First-principles data

We ran r2SCAN on a neutral Al vacancy (site 1 of 4) in Mo3Cu4Al4 [Cm] (33-atom cell, from the pure elements) and found that its formation enthalpy is 2.6 eV.
When AgBiSF2 [Cmcm] is calculated with PBEsol, the E_f is -1.3 eV/atom.
When Sb substituting for Bi in ZrPd6Bi [P4/mmm] (1 in 4) is calculated with PBEsol, the substitution energy E_sub is -0.6 eV.
We ran r2SCAN on MgAu2ZnAl [P3m1] and found that its length of lattice vector a is 4.454 Å and its unit-cell edge length c is 5.223 Å.
We ran PBEsol on Ba4CuAgO8 [Cmmm] and found that its E_f is -1.8 eV/atom.
When the CuGa2AsTe2(100) surface [I-4m2] (film thickness 6.2 Å) is calculated with PET-MAD-S 1.6 (machine-learned potential), the surface energy γ is 0.5 J/m^2.
We ran r2SCAN on Na_Al in inverse Heusler Mn2CoAl (1-in-8 replacement) and found that its calculated energy separation between the highest filled and lowest empty states is 0.000 eV.
When PbBiO2Cl [Cmcm] is calculated with LDA, the calculated energy gap is 1.7 eV. Experimentally, it has an optical gap of 2.45 eV (at an unstated temperature, by diffuse reflectance, on a powder).